DFT results

MoWS₂Se₂ (space group P3m1, No. 156) (biaxial ε_∥ = -1%, (0001) plane) was studied in DFT (LDA), where its mean electron mass equals 0.47 electron masses.
Within PET-MAD-S 1.6 (machine-learned potential), Cd₂K₄CS₂ (space group P4/mmm, No. 123) is found to have a lowest optical phonon at the zone centre (negative if imaginary) of 18.23 cm⁻¹.
Within DFT-PBEsol, CsBMo2O8 (space group P-3m1) (remark: doubtful) is found to have a mean electron mass of 3.14 electron masses.
cotunnite-type ZrO2 (space group Pnma) was studied in DFT-PBEsol, where its volume equals 10 Å³ per atom. Experiment gives ZrO2 (P21/c) a volume of 11.70 Å³/atom (diffraction).